Computed values

Formula & Symmetry & Theory & Shear modulus of elasticity [GPa] & Tensile modulus [GPa] & expt. \\
\hline
Fe₂Ti₂O₇ & P1̄ & r2SCAN+U & 89 & 232 & - \\
Ba3As4O12 & Im-3m & r2SCAN & 102 & 250 & - \\
K3Pt4Cd4 & I-43m & r2SCAN & 22 & 58 & - \\
hexagonal Laves phase WBe₂ & - & r2SCAN & 185 & 437 & - \\
barium hexagallate & P6₃mc & r2SCAN & 87 & 226 & - \\
WZ indium phosphide & - & r2SCAN & 34 & 87 & InP (F-43m): shear modulus = 34.3 GPa (isotropic average of measured elastic constants); InP (zincblende, F-43m): Young's modulus = 93.8 GPa (isotropic polycrystal average) \\
TiGaAl2 & P4/mmm & r2SCAN & 67 & 168 & - \\
Cd₂O(OH)₂ & P3̄m1 & r2SCAN+D4 & 21 & 56 & - \\
Pr2RuIrSi2 & P-4m2 & r2SCAN & 55 & 136 & - \\
Mg₄Pt₂GaGe & P4/mmm & r2SCAN & 37 & 98 & - \\
Hf₂TaMn₃ & P3̄m1 & PBEsol & 83 & 219 & - \\
Sc₂RuIr & Fm3̄m & r2SCAN & 79 & 204 & - \\
Ga₄Sb₃As & I4̄2m & r2SCAN+rVV10 & 37 & 93 & - \\
SrLa4Al4TiO15 & Pmma & r2SCAN & 137 & 337 & - \\
NiVF6 & R-3 & r2SCAN & 34 & 77 & - \\
Ba2GdWO6 & Fm-3m & r2SCAN & 72 & 186 & - \\
Cu₂In₂TeS₃ & C2 & r2SCAN & 26 & 68 & - \\
YPo & Fm-3m & r2SCAN & 15 & 42 & - \\
MgCrFe2B4 & Pmmm & PBEsol & 134 & 326 & - \\
TiSnSi & C2/c & r2SCAN & 38 & 97 & - \\
HfCrSi & Pnma & LDA & 104 & 266 & - \\
GdSnTe & P4/nmm & r2SCAN+rVV10 & 34 & 86 & - \\
EuTb₂S₄ & I4̄2d & r2SCAN & 41 & 103 & - \\
ScAlB₃ & Cmcm & r2SCAN & 186 & 421 & - \\